Calculated properties

We ran PBEsol+D3(BJ) on H₆NaOsY [#216] and found that its atomic volume is 9 A^3/atom. When HgPb₄Se₃Te₂ [#160] is calculated with DFT-PBEsol (remark: without LO-TO splitting), the highest optical phonon frequency at Γ is 138 cm⁻¹. When Hf₄SSe₇ [#156] is calculated with rVV10, the incompressibility is 36 GPa. We ran evGW0@PBEsol on CdGeS₄Tl₂ [#121] and found that its calculated E_gap is 1.9 eV. When Au4SnSiS6 [Cm] is calculated with DFT (r2SCAN) (remark: without LO-TO splitting), the highest optical phonon frequency at Γ is 520 cm⁻¹. We ran TASK on Ga₂NP [#160] (uniaxial [11̄00] strain of -2%) and found that its N(E) within ~0.2 eV of EF is 0.041 states/eV per atom. We ran DFT (LDA) on H₆LuOs [#166] and found that its N(E) within ~0.2 eV of EF is 0.437 states/eV per atom and its maximum site-projected spin moment is 0.001 μ_B. When PdRu₂Si₂ [#127] is calculated with GAM, the N(E) within ~0.2 eV of EF is 0.568 states/eV per atom. We ran DFT-PBEsol on CuGa₃Mg₃Pt₂ [#189] and found that its atomic volume is 16 A^3/atom. When In3AlSbP3 [Pm] is calculated with DFT (r2SCAN), the formation energy per atom is -0.3 eV/atom. We ran MACE-MPA-0 (machine-learned potential) on LaPdGe2Si [I4mm] and found that its atomic volume is 20 A^3/atom. When Ag₂K₂S₄Th [#12] (uniaxial [100] strain of +0.8%) is calculated with DFT-PBEsol, the strain energy is 0.361 meV atom⁻¹ and the stress along the uniaxial loading direction (positive for tension) is 0.597 GPa. We ran PET-OMAD-S (machine-learned potential) on beryllium selenide [#136] and found that its maximum phonon frequency at Γ (simulation cell) is 573.5 cm⁻¹. We ran HSEsol on BaGeZn [#194] ((0001)-plane biaxial strain: +0.8%) and found that its calculated E_gap is 0.0 eV. We ran DFT (r2SCAN) on AsCMgSc₂ [#123] (remark: without LO-TO splitting) and found that its highest optical phonon frequency at Γ is 687 cm⁻¹. When InN₂Sc [#156] is calculated with MN15-L, the calculated minimum direct band gap is 1.502 eV. When CaLaRh₂ [#225] is calculated with SevenNet-0 (machine-learned potential), the incompressibility is 70 GPa. When hexagonal iron germanide (uniaxial [11̄00] strain of -3.6%) is calculated with DFT (r2SCAN), the net spin moment is 1.1 μB per atom. Experiment gives unstrained FeGe (cubic B20, P213) a saturation moment per atom of 0.5 μB. We ran DFT (r2SCAN) on Ru₂SiW [#123] and found that its atomic volume is 14 A^3/atom. We ran DFT (r2SCAN) on HfN₄Ta₂V [#99] (fixed Ta₂NbVN₄ cell) and found that its nearest-neighbor distance averaged over all atoms is 2.134 Å and its mean bond length between the Hf site and its 6 nearest neighbours is 2.196 Å. When Sr4SiGeO8 [F222] is calculated with MACE-MPA-0 (machine-learned potential), the atomic volume is 16 A^3/atom. When HfLiNO [#59] is calculated with DFT-PBEsol (remark: doubtful), the directional harmonic mean hole mass ⟨1/mh*⟩⁻¹ is 0.427 m0. When Cu2Fe2Te3S [C2] is calculated with DFT-PBEsol (remark: not the ground state; doubtful: the cells may differ in a second way, such as a distortion that only some of them made, so their differences needn't come from the stated change; without LO-TO splitting), the highest optical phonon frequency at Γ is 428 cm⁻¹. We ran HSEsol+SOC on AlHf₄N₄ [#87] and found that its calculated E_gap is 0.0 eV.